DFT results

crystal & space group & case & functional & remark & result & measured \\
\hline
La2Ni2Ga(010) surface & C2/c & 11.0 Å thin film & DFT-PBEsol & - & density of states within about 0.2 eV of the Fermi level 0.826 states/eV per atom & - \\
Ta2Nb5(0001) surface & R-3m & 13.3 Å thin film & r²SCAN+SOC & - & density of states within about 0.2 eV of the Fermi level 1.224 states/eV per atom & - \\
Ti2TaFe(110) surface & P4/mmm & 6.3 Å thin film & hybrid DFT (HSE06) & - & density of states within about 0.2 eV of the Fermi level 0.541 states/eV per atom & - \\
Y4Au3Zn(110) surface & P4/mmm & 10.1 Å thin film & HSE12s & - & density of states within about 0.2 eV of the Fermi level 0.697 states/eV per atom & - \\
CaLa2Pd2 & P4/mbm & (101) surface, 12.7 Å film & hybrid DFT (HSE06) & - & density of states within about 0.2 eV of the Fermi level 0.704 states/eV per atom & - \\
Nb3WMo2 & - & (010) slab, film thickness ca. 8 Å, Miller indices {100} in the underlying tetragonal lattice, Cu substitution at the outermost Mo positions & hybrid DFT (HSE06) & - & density of states within about 0.2 eV of the Fermi level 0.613 states/eV per atom & - \\
USi3 (uranium trisilicide) & Pm-3m & - & hybrid DFT (HSE06) & - & density of states within about 0.2 eV of the Fermi level 0.496 states/eV per atom; mean Fermi velocity 5.806 10⁵ m/s & - \\
W2RuNi2Si4 & P3m1 & - & DFT (r2SCAN) & - & density of states within about 0.2 eV of the Fermi level 0.403 states/eV per atom & - \\
Co2Pt2NiAl & - & (110) slab, thickness ≈ 8 Å, B substituted for the outermost Al & hybrid DFT (HSE06) & - & density of states within about 0.2 eV of the Fermi level 0.300 states/eV per atom; spin polarisation near the Fermi level -28.40 %; largest spin moment on one atom 2.491 μB & - \\
Ti5WCo4 & P4/mmm & - & hybrid DFT (HSE06) & - & density of states within about 0.2 eV of the Fermi level 0.659 states/eV per atom & - \\
CrPdP & P-62m & - & HISS & - & density of states within about 0.2 eV of the Fermi level 0.133 states/eV per atom; spin polarisation near the Fermi level -11.52 %; largest spin moment on one atom 3.615 μB & - \\
InSnBi & P3m1 & (11-20) surface, 8.5 Å film & DFT (LDA) & doubtful & density of states within about 0.2 eV of the Fermi level 0.529 states/eV per atom & - \\
Pt2NiZn & I4/mmm & - & AM05 & - & density of states within about 0.2 eV of the Fermi level 1.091 states/eV per atom; mean Fermi velocity 2.481 10⁵ m/s; spin polarisation near the Fermi level -58.65 %; largest spin moment on one atom 0.660 μB & - \\
Mn3N2 (manganese(II) nitride) & R-3c & - & DFT (r2SCAN) & - & density of states within about 0.2 eV of the Fermi level 0.683 states/eV per atom; spin polarisation near the Fermi level 43.76 %; largest spin moment on one atom 3.058 μB & Mn3N2 (I4/mmm): ordered moment 3.4 μB (for Mn, 11 K, neutron powder diffraction) \\
Ni2Si (dinickel silicide) & - & (100) slab, thickness ≈ 8 Å, Pd substituted for the outermost Ni & SCAN+rVV10 & - & density of states within about 0.2 eV of the Fermi level 0.352 states/eV per atom & - \\
MgAg2Cu & Fm-3m & - & SOGGA & - & density of states within about 0.2 eV of the Fermi level 0.301 states/eV per atom; mean Fermi velocity 12.12 10⁵ m/s & - \\
Sc2ZrIn & - & (100) slab, film thickness ca. 13 Å, Miller indices {110} in the underlying tetragonal lattice, Li substitution at the outermost Sc positions & HISS & - & density of states within about 0.2 eV of the Fermi level 1.003 states/eV per atom & - \\
DyCuSi(11-20) surface & P63/mmc & 6.1 Å thin film & DFT-PBEsol & - & density of states within about 0.2 eV of the Fermi level 2.758 states/eV per atom; spin polarisation near the Fermi level -69.34 %; largest spin moment on one atom 4.751 μB & - \\
TaPt5 & - & (110) slab, ≈14-Å-thick layer, film plane {311} in the underlying cubic frame & BEEF-vdW & - & density of states within about 0.2 eV of the Fermi level 0.639 states/eV per atom & - \\
CuIrS2 & - & (11-20) film, about 14 Å thick (on the ordered crystal's own axes), with Ti for the outermost Ir & DFT (r2SCAN) & - & density of states within about 0.2 eV of the Fermi level 0.354 states/eV per atom & - \\
TaPd5Al4 & P4/mmm & (101) surface, 11.6 Å film & DFT (r2SCAN) & - & density of states within about 0.2 eV of the Fermi level 0.512 states/eV per atom & - \\
NiAg8(110) surface & I4/mmm & 18.0 Å thin film & DFT-PBEsol & - & density of states within about 0.2 eV of the Fermi level 0.340 states/eV per atom & - \\
VWPd4 & P4/mmm & - & DFT (LDA) & - & density of states within about 0.2 eV of the Fermi level 0.873 states/eV per atom & - \\
MgAg2TeSe4(110) surface & Imma & 8.3 Å thin film & DFT-PBEsol & - & density of states within about 0.2 eV of the Fermi level 0.329 states/eV per atom & - \\